Mg2Cd3Te5 (space group P1), Cl substituting for Te (site 5 of 5), 1 in 15 / GGA-PBE (remark: doubtful: the moment doesn't fit the electron count, so bands are partly filled on this k-mesh) / total spin magnetic moment of the cell 0.553 μB / max. atomic spin moment m_s 0.035 μB
BN (space group P-6m2), sheet, 2 layers / optB88-vdW (remark: doubtful) / valence band maximum below the vacuum level 6.1 eV
WGeSi (110) surface (space group I4mm), 4.6 Å film / GGA-PBE / work function 4.5 eV
vacancy-ordered double perovskite SnCs2I6 (111) surface, 13.3 Å film / PBE+D3 (remark: doubtful: it includes the strain energy of another functional's geometry) / E_surf 0.2 J/m2
NaSb (space group P21/c), (001) surface, 11.2 Å film / GGA-PBEsol / E_vac − E_CBM 2.5 eV
intermetallic AgAl (space group Pm), Ga atom occupying an Al lattice site (Ga_Al) (site 2 of 4), 1 in 16 / GGA-PBEsol / ΔE_sub 0.1 eV
Al2Ga4As5N (space group Pm) / PET-OMat-S (machine-learned potential) / bulk modulus B_0 69 GPa
BiCuOTe (100) surface (space group P4/nmm), 6.1 Å film / r²SCAN (remark: doubtful) / density of states within about 0.2 eV of the Fermi energy 0.145 states/eV per atom
InSbSe3 (space group R3m), sheet, 2 layers / r2SCAN+D3(BJ) (remark: doubtful) / valence band maximum below the vacuum level 6.0 eV
magnesium zinc oxide (MgZnO2) (space group Pmma), Al atom occupying a Zn lattice site (Al_Zn), 1 in 8 / PBE+D3(BJ) (remark: doubtful) / ΔE_sub -2.3 eV
O3-TiNaO2 (11-20) surface, 6.0 Å film / GGA-PBE / E_surf 1.1 J/m2
Na4IrO4 (space group I4/m) / r²SCAN / net magnetization 0.1 μB/atom
Ga3Li2NaS3Se3 (space group P31m) / GGA-PBE / average volume per atom 19 Å³/atom
Li4PH (001) surface (space group I41/a), 12.1 Å film / PET-OMat-S+D3(BJ) (machine-learned potential) / E_surf 0.9 J/m2
SnSi2Ge3 (space group Imm2) / PET-OMAD-S (machine-learned potential) / G_H 34.13 GPa / aggregate Young's modulus Y (VRH) 87.43 GPa / VRH Poisson's ratio 0.281 / empirically estimated Vickers hardness 5.154 GPa / polycrystalline P-wave velocity 4.905 km/s / S-wave velocity of the polycrystalline material 2.708 km/s
MoSi2-type Hf2Cu (space group I4/mmm) / PET-OMAD-S (machine-learned potential) / average volume per atom 18 Å³/atom [experiment: volume 18.64 Å³/atom (diffraction)]